DFT results

1. hexagonal MnCoGe (P6<sub>3</sub>/mmc, No. 194): PBEsol+SOC net moment 1.1 μB/atom; vs experiment: saturation moment per atom 0.9267 μB (hexagonal Ni2In-type, literature measurement)
2. BaSb<sub>2</sub>O<sub>6</sub> (barium antimonate) (P-31m, No. 162): r2SCAN mean lattice thermal conductivity at 300 K 8.528 W/(m K), lattice thermal conductivity across the c axis at 300 K 10.71 W/(m K), lattice thermal conductivity along the c axis at 300 K 4.159 W/(m K), mean lattice thermal conductivity at 300 K with a single isotope of each element 8.590 W/(m K)
3. La6Te4SO (C2/m): r2SCAN+D4 volume 29 Å³/atom
4. Sn<sub>5</sub>Ge<sub>2</sub>Si<sub>3</sub> (Imm2, No. 44), (100) in-plane biaxial strain of -2.4%, no out-of-plane cell relaxation: r2SCAN lowest optical phonon at the zone centre (negative if imaginary) 26.67 cm⁻¹
5. strontium gold arsenide SrAuAs (P6<sub>3</sub>/mmc, No. 194): PBEsol lowest optical phonon at the zone centre (negative if imaginary) 53.20 cm⁻¹
6. Mo<sub>2</sub>BGe (P6<sub>3</sub>/mmc, No. 194): HSE06 density of states within about 0.2 eV of the Fermi level 0.348 states/eV per atom
7. stannite copper magnesium tin selenide: PBEsol (remark: without LO-TO splitting) top optical phonon 293 cm-1
8. Fr2Li2Hg2Te3Se (C2): PBEsol mean electron mass 0.09 m_e
9. potassium silver niobium oxide K<sub>2</sub>AgNbO<sub>4</sub> (I-4, No. 82): r2SCAN energy of formation -2.0 eV/atom
10. BeCdSn<sub>2</sub>SbAs<sub>3</sub> (Cm, No. 8): r2SCAN lowest optical phonon at the zone centre (negative if imaginary) 55.43 cm⁻¹
11. intermetallic Pt<sub>3</sub>Au<sub>2</sub> (P-3m1, No. 164): HSE06 lowest optical phonon at the zone centre (negative if imaginary) 24.68 cm⁻¹
12. CaAlF6 (Fm-3m): HSEsol density of states within about 0.2 eV of the Fermi level 1.168 states/eV per atom
13. intermetallic HfTaNbMo<sub>3</sub> (Cmm2, No. 35): PBEsol density of states within about 0.2 eV of the Fermi level 0.899 states/eV per atom, shear modulus (Hill average) 64.48 GPa, Young's modulus (Hill average) 175.5 GPa, Drude plasma energy (mean over directions) 7.127 eV, resistivity times mean free path, ρλ (mean over directions) 6.449 10⁻¹⁶ Ω m², Poisson's ratio (Hill average) 0.361
14. InAl<sub>4</sub>As<sub>3</sub>Bi<sub>2</sub> (Imm2, No. 44): PBEsol volume 27 Å³/atom
15. Cd3SnSe4 (I-42m), -2% uniaxial strain along [100]: HSEsol volume 30 Å³/atom
16. titanium niobium telluride Ti<sub>2</sub>NbTe<sub>2</sub> (I4/mmm, No. 139): vdW-DF2 density of states within about 0.2 eV of the Fermi level 0.708 states/eV per atom